Computed values

Mo4Te7Se [Cm] (-2.4% biaxial strain in the (100) plane) was studied in LDA (remark: doubtful), where its CBM effective mass equals 0.47 mₑ.
Within HISS, GaSiSnY [P4/mmm, no. 123] (biaxial ε_∥ = +3%, (110) plane) is found to have a DOS within ~0.2 eV of E_F of 0.321 states/eV per atom, a ΔE vs. the undeformed cell of 19.20 meV atom⁻¹ and an average in-plane stress (tensile positive) of 4.503 GPa.
Within TPSS, Cs2F6Mo [P-3m1, no. 164] is found to have an E_f of -2.71 eV/atom.
RuSi2Ta2 [P4/mbm, no. 127] was studied in r²SCAN, where its E_f equals -0.59 eV/atom.
Pb2S3Sn2Te [Cm, no. 8] was studied in SevenNet-0 (machine-learned potential), where its atomic volume equals 28.2 Å3/atom.
Ga4In2P3Sb3 [P3m1, no. 156] was studied in PET-OMAD-S (machine-learned potential), where its atomic volume equals 25.9 Å3/atom.
Sc2Co3Ir3B4 [P6/mmm] (+3.38% shear strain between [1-100] and [0001]) was studied in mBEEF, where its DOS within ~0.4 eV of E_F equals 0.374 states/eV per atom, its spin polarization near E_F equals 25.48 % and its largest local magnetic moment (spin contribution) equals 0.691 Bohr magnetons.
F8InNa5 [R-3m, no. 166] (initially C2/m) was studied in HSE06, where its atomic volume equals 15.1 Å3/atom.
Within LDA, Sc4AlSeS2 [P2/m] is found to have a DOS within ~0.2 eV of E_F of 0.453 states/eV per atom.
Within HISS, Ga2Ni2Sr [P4/nmm, no. 129] is found to have a DOS within ~0.2 eV of E_F of 0.399 states/eV per atom and a total energy with respect to the I4/mmm structure of 6.04 meV atom⁻¹.
Within r2SCAN+SOC, HgPb2SeTe2 [Imm2, no. 44] is found to have an atomic volume of 30.8 Å3/atom.
Sr3PbO4 [Pm-3m] was studied in HSE06, where its atomic volume equals 17.3 Å3/atom.
C26H12Br4FeO2S12 [C2/c, no. 15] (biaxial ε_∥ = +2%, (001) plane) was studied in rVV10, where its DOS within ~0.4 eV of E_F equals 0.104 states/eV per atom, its spin polarization near E_F equals -43.94 %, its largest local magnetic moment (spin contribution) equals 3.648 Bohr magnetons, its ΔE vs. the undeformed cell equals 0.203 meV atom⁻¹ and its average in-plane stress (tensile positive) equals 0.263 GPa.
L12-ordered AgCu3 was studied in PBEsol, where its DOS within ~0.2 eV of E_F equals 0.334 states/eV per atom, its average v_F equals 8.860 10⁵ m/s, its Hill-averaged shear modulus G_H equals 51.22 GPa, its Hill Young's modulus E_H equals 138.0 GPa, its elastic stiffness constant C11 equals 187.7 GPa and its elastic stiffness constant C12 equals 132.4 GPa.
Hf2S5Se3V2 [Pm, no. 6] was studied in LDA, where its net magnetization equals 0.17 Bohr magnetons per atom.
Within PBEsol, Al2Cu4In2S6SeTe [P1, no. 1] (pressure: 0.5 GPa) is found to have a theoretical E_gap of 0.59 eV.
Within LDA, Ir2Mo5Ni [P-4m2, no. 115] is found to have a DOS within ~0.2 eV of E_F of 1.038 states/eV per atom.
Within PBEsol, Al4In2P3Sb3 [P3m1, no. 156] (biaxial ε_∥ = -1%, (0001) plane) is found to have a theoretical E_gap of 0.00 eV.
BrCsO6Pd [P312, no. 149] (in the CsPdO6I lattice) was studied in SevenNet-l3i5 (machine-learned potential), where its bulk modulus equals 36 GPa.
Within WC, FeNiPt6 [P4/mmm, no. 123] (biaxial ε_∥ = -1%, (001) plane) is found to have a net magnetization of 0.60 Bohr magnetons per atom.
Ir2Pd2CoNi3Si4 [Amm2] was studied in SevenNet-0 (machine-learned potential), where its polycrystalline shear wave velocity equals 1.785 km/s and its Debye temperature Θ_D from the average sound velocity equals 259.7 K.
Within r2SCAN+D3(BJ), CO2 [R-3c, no. 167] is found to have an atomic volume of 13.9 Å3/atom. In experiments on CO2 (Pa-3), the volume is 14.82 Å³/atom (150 K, diffraction).
TaV2Si6 [C222] was studied in LDA+SOC, where its theoretical E_gap equals 0.00 eV.
AuCoO6Y2 [R-3, no. 148] was studied in RPA@r2SCAN, where its E_f equals -2.05 eV/atom.
Co3CuTaW [R3m, no. 160] was studied in r²SCAN, where its DOS within ~0.2 eV of E_F equals 0.918 states/eV per atom, its spin polarization near E_F equals -10.15 % and its largest local magnetic moment (spin contribution) equals 1.886 Bohr magnetons.
W2Mo2P5As3 [Cm] (at 3 GPa) was studied in PBEsol, where its DOS within ~0.4 eV of E_F equals 0.213 states/eV per atom.
Within r²SCAN, Nb3NiW2 [Pmmm, no. 47] (in the W2Mo3Ni lattice) is found to have a DOS within ~0.2 eV of E_F of 0.830 states/eV per atom.
SrBi2S4 [R-3m] was studied in MS1 (remark: doubtful: it includes the strain energy of another functional's geometry), where its E_f equals -0.83 eV/atom.
CaNO2Ta [P4mm, no. 99] was studied in HSE06, where its CBM effective mass equals 0.59 mₑ.
CoNiP4W2 [P-3m1, no. 164] (pressure: 4.5 GPa) was studied in PBEsol+DMFT, where its theoretical E_gap equals 0.00 eV.
AgCsNa2O2 [I4/mmm, no. 139] was studied in MACE-MPA-0 (machine-learned potential) (remark: without LO-TO splitting), where its maximum zone-center phonon frequency (no LO-TO splitting) equals 479 cm-1.
In4SSeTe4 [Cm, no. 8] was studied in optB88-vdW, where its DOS within ~0.2 eV of E_F equals 0.221 states/eV per atom.